Simulation summary

Task: estimate the r2SCAN+rVV10 result for CS2 [P42/mnm] (external pressure of 4 GPa).
Answer: average volume per atom 20.1 Å³ per atom

Task: estimate the PBEsol result for InSnO3 [P-31m] (-0.8% equibiaxial strain in (0001)).
Answer: average volume per atom 16.9 Å³ per atom

Q: What does PBEsol give for PtNi9 [P-6m2] (no spin)?
A: The average volume per atom is 11.0 Å³ per atom.

Q: What does rev-vdW-DF2 give for GaB7N8 [Imm2]?
A: The average volume per atom is 9.8 Å³ per atom.

Task: estimate the OFR2 result for ScPt5Sb [P4/mmm] (uniaxial strain ∥ [100]: +2.4%).
Answer: average volume per atom 17.2 Å³ per atom

Q: What does PBEsol give for Mg3Zn2S2Te3 [Imm2]?
A: The average volume per atom is 26.8 Å³ per atom.

Task: estimate the r2SCAN+rVV10 result for MoSe2 [P-6m2] (external pressure of 1 GPa).
Answer: average volume per atom 20.8 Å³ per atom

Q: What does PBEsol give for V2Ru3Ir3 [R-3m]?
A: The average volume per atom is 13.4 Å³ per atom.

Q: What does HSE06 give for MnGeSb2O8 [Cmmm] (remark: not the ground state)?
A: The average volume per atom is 11.1 Å³ per atom.

Q: What does r2SCAN+D3(BJ) give for C11H24Cl6Ga2Te2 [P-1]?
A: The average volume per atom is 13.0 Å³ per atom.

Task: estimate the r2SCAN result for Rh8Cu [I4/mmm].
Answer: average volume per atom 13.6 Å³ per atom

Task: estimate the HSE06 result for Pb2SnSTe2 [I4/mmm] (external pressure of 3 GPa).
Answer: average volume per atom 29.7 Å³ per atom

Q: What does r2SCAN give for Sc6RuTe2 [P-62m]?
A: The average volume per atom is 22.2 Å³ per atom.

Task: estimate the PBEsol result for titanite-type CaGe2O5 [C2/c] (external pressure of 16 GPa).
Answer: average volume per atom 10.3 Å³ per atom
When CaGe2O5 (P1) at ambient pressure is measured, the volume is 11.28 Å³/atom (diffraction).

Q: What does PBEsol give for Sr2GaP2O8F2 [P21/c]?
A: The average volume per atom is 12.7 Å³ per atom.

Q: What does r2SCAN give for Sr3V2O8 [R-3m] (+2% equibiaxial strain in (10-10))?
A: The average volume per atom is 14.4 Å³ per atom.
In the lab, unstrained Sr3V2O8 (R-3m) shows a volume of 14.10 Å³/atom (diffraction).